optB88-vdW gives trigonal TiSnTaS6 (P3m1) (with the lattice vectors of TiSnTaSe6) a D(E) averaged from about 0.2 eV below to about 0.2 eV above E_F of 0.331 states/eV per atom. MACE-MPA-0 (machine-learned potential) gives rhombohedral BaIr (R-3m) a cell volume per atom of 38 Å³/atom. MACE-MPA-0 (machine-learned potential) gives Sr2Ag2CoO2Se2 (I4/mmm) (remark: without LO-TO splitting) a maximum zone-center phonon frequency (no LO-TO splitting) of 358 cm-1. rev-vdW-DF2 predicts that hexagonal NbW3S4Se4 (P-6m2) (-2% (0001) biaxial strain) has a cell volume per atom of 19 Å³/atom. Experimentally, In0.5Al0.5P (alloy, F-43m) has a smallest direct gap of 2.69 eV (film, 5 K). evGW0@r²SCAN predicts that trigonal ordered In0.5Al0.5P (P3m1) (with the lattice vectors of InAlAs2) has a computed min. direct gap of 1.930 eV. WC predicts that tetragonal Ba2PVN4 (P4mm) has a net spin moment of 0.1 Bohr magnetons per atom. WC gives VTe (Cmcm) (+2.4% uniaxial strain along [100], other dimensions held) a largest local spin magnetic moment μ_spin of 1.882 μB. GGA-PBEsol predicts that tetragonal NbCoNi2Al4 (P4/mmm) has an E_f of -0.4 eV per atom. DFT-LDA predicts that tetragonal Mo2Au (I4/mmm) (20 GPa) has a computed band gap of 0.0 eV. evGW0@r²SCAN predicts that monoclinic ordered ZnSe0.2Te0.8 (Cm) (uniaxial strain ε = +3% along [001]) has a computed band gap of 2.3 eV. HSE06 hybrid DFT gives tetragonal Fe4IrPdGe2 (P-4m2) a net spin moment of 1.5 Bohr magnetons per atom. TPSS predicts that Bi2RuFeO6 (C2/m) has a net spin moment of 0.5 Bohr magnetons per atom.